First-principles data

- Pb5SnTe6 in C2/m, +1.5% biaxial strain in the (100) plane: PBEsol average volume per atom 34 Å^3/atom
- Sn3InN in Pm-3m: MACE-MPA-0 (machine-learned potential) bulk modulus 36 GPa
- NbV2S6 in R-3: LDA calculated electronic band gap 0.0 eV
- ordered ZnSn0.5Si0.5O3 in #146: PBEsol single-crystal elastic constant C13 80.12 GPa, single-crystal elastic constant C33 225.9 GPa, single-crystal elastic constant C44 19.77 GPa, ν (Hill average) 0.371, longitudinal wave speed cL in a polycrystal 6.065 km/s, S-wave velocity of the polycrystalline material 2.744 km/s
- AgAlSe2 in #84: HSE06+BSE refractive index at 589 nm including excitonic effects 2.421; vs experiment: AgAlSe2 (chalcopyrite, I-42d): refractive index = 2.47
- PtCoNi2Si2 in #99: HSE06 (remark: doubtful: a missing or small moment may come from starting with too little spin, or none) heat of formation -0.5 eV/atom
- ordered Cd0.5Mg0.5Te in #25: HISS calculated electronic band gap 2.6 eV
- ZnScSe2 in #123: PET-OMat-S (machine-learned potential) heat of formation -1.0 eV/atom
- TiRh2 in #65: PBEsol N(E) within ~0.2 eV of EF 0.691 states/eV per atom
- Ti4ZrCu in P4/mmm: HSE06 N(E) within ~0.2 eV of EF 0.691 states/eV per atom
- WB2 in #65: MACE-MPA-0 (machine-learned potential) average volume per atom 9 Å^3/atom; vs experiment: WB2 (P6/mmm): volume = 8.03 Å³/atom (diffraction)
- ScAgCuZn in #216: HSEsol wavenumber of the lowest-lying optical phonon at the Brillouin zone centre (negative if imaginary) 99.14 cm-1
- In3PBi2 in #156: rMS-RPBEl heat of formation 0.0 eV/atom
- K2CaZrS4 in #10: PBEsol hole effective mass (harmonic mean over directions) 0.548 mₑ, G_VRH 29.37 GPa, Young's modulus E in the Hill approximation 72.59 GPa, ν (Hill average) 0.236, longitudinal wave speed cL in a polycrystal 5.396 km/s
- SrPdO3 in C2/m, on the lattice of BaPdO3: PBEsol (remark: without LO-TO splitting) highest Γ-point phonon frequency 583 cm-1
- InB4PSb4 in #82: HSE06 average volume per atom 19 Å^3/atom